First-principles data

Calculations on 4H-SiC [P6_3mc, no. 186] (at 2 GPa) with GFN1-xTB (tight binding) yield a theoretical electronic band gap of 2.41 eV. As measured, SiC (4H, P63mc) at ambient pressure has a band gap of 3.2 eV (298 K).

With GFN1-xTB (tight binding), we obtain for Si5C4Ge [R3m, no. 160] (at 7.5 GPa) a theoretical electronic band gap of 0.00 eV.

With PBE+D3(BJ), we obtain for CuI [P4/nmm] a theoretical electronic band gap of 1.50 eV. Measurements on CuI (F-43m) find a band gap of 2.95 eV.

With LDA, we obtain for MgO a theoretical electronic band gap of 4.84 eV. Experimentally, it has a band gap of 7.83 eV.